First-principles data

InFe2Mn in Fm-3m
functional: MS-B86bl
remark: not the ground state
volume: 14 Å³ per atom

Pt5Pd3 in R-3m
functional: r²SCAN
volume: 15 Å³ per atom

MgC2 in P4_2/mnm, +1% biaxial strain in the (001) plane
functional: GGA-PBEsol
volume: 13 Å³ per atom

TiZr4 in I4/m
functional: TM
volume: 22 Å³ per atom

Nb2LaBaO6 in P4/mmm
functional: r²SCAN
volume: 14 Å³ per atom

AlZnAsO in Pca2_1
functional: SevenNet-l3i5 (machine-learned potential)
volume: 17 Å³ per atom

ZrAu in P4/nmm
functional: r²SCAN
volume: 20 Å³ per atom

LaInTe2 in R3m
functional: HSE
volume: 38 Å³ per atom

Au2RbSbSe4 in I222, at 1.5 GPa
functional: r²SCAN
volume: 30 Å³ per atom

BiCsS2 in R3m
functional: r²SCAN
volume: 31 Å³ per atom

Ga2Zr6P in P-62m
functional: AM05
volume: 19 Å³ per atom

K2La2SSe3 in P3m1
functional: r²SCAN
volume: 32 Å³ per atom

Ba4SeTe3 in Cmmm
functional: r²SCAN
volume: 42 Å³ per atom

BiLaO2Br2 in P4mm
functional: HSE
volume: 23 Å³ per atom

tetragonal perovskite TiPbO3
functional: r²SCAN
volume: 13 Å³ per atom
expt.: volume 12.67 Å³/atom (158 K, diffraction)

Cs2LiAgThO4 in Cm
functional: MACE-MPA-0 (machine-learned potential)
volume: 20 Å³ per atom

Ti2NbHfC4 in Cmmm
functional: GGA-PBEsol
volume: 11 Å³ per atom

SiP in C2/m
functional: rVV10
volume: 21 Å³ per atom
expt.: SiP (Cmc21): volume 20.64 Å³/atom (293 K, diffraction)

RhRbSe2 in R-3m
functional: r2SCAN-L
volume: 24 Å³ per atom

KNa2P in Fm-3m
functional: r²SCAN
volume: 23 Å³ per atom

In2ScYN4 in P4mm, -3% uniaxial strain along [001]
functional: PET-OMAD-S (machine-learned potential)
volume: 13 Å³ per atom

FeVO3 in R3c
functional: PET-OMat-S (machine-learned potential)
volume: 11 Å³ per atom

CdCu2SiS2Se2 in Fmm2, at 2 GPa
functional: HSE
volume: 20 Å³ per atom

Sn2Pb3MgTe6 in C2/m, at 4 GPa
functional: r²SCAN
volume: 30 Å³ per atom